Q: What does HSE06 give for Fe6 Ge1 Zn1 (P4/mmm) (remark: doubtful: it relaxed to a cell whose proportions differ from the given one's by over 8%)?
A: The cell volume per atom is 12.9 Å3/atom.

Task: estimate the GFN1-xTB (tight binding) result for Al2 Ga1 In1 P4 (P-42m).
Answer: cell volume per atom 22.7 Å3/atom

Task: estimate the rMS-RPBEl result for Ba2 Mg1 Sr1 (F-43m).
Answer: cell volume per atom 49.5 Å3/atom

Task: estimate the PBEsol result for BaZnO2 (Cmcm).
Answer: cell volume per atom 15.1 Å3/atom
Experimentally, BaZnO2 (P3121) has a volume of 17.00 Å³/atom (diffraction).

Q: What does r²SCAN+SOC give for Cd1 Pb3 Se3 Te1 (R3m)?
A: The cell volume per atom is 32.8 Å3/atom.

Task: estimate the HSE06 result for Al3 Co1 Ni1 Ru1 (P4mm).
Answer: cell volume per atom 12.1 Å3/atom

Task: estimate the LDA result for CaCu2Zn2 (I4/mmm).
Answer: cell volume per atom 16.0 Å3/atom

Task: estimate the r2SCAN result for Fe1 Mn4 (I4/m) (at 6 GPa) (remark: doubtful: it relaxed to a cell whose proportions differ from the given one's by over 8%).
Answer: cell volume per atom 10.7 Å3/atom

Q: What does OFR2 give for Cu1 La1 Mg1 P2 (P3m1) (-0.8% biaxial strain in the (11-20) plane)?
A: The cell volume per atom is 19.9 Å3/atom.

Task: estimate the r2SCAN result for C3 Si2 Ti1 (Pmm2).
Answer: cell volume per atom 11.3 Å3/atom

Q: What does r2SCAN give for Al3 As1 In1 N3 (R3m) (+1.5% biaxial strain in the (0001) plane)?
A: The cell volume per atom is 14.6 Å3/atom.

Q: What does LDA give for Hg4 Se3 Te1 (Amm2)?
A: The cell volume per atom is 29.5 Å3/atom.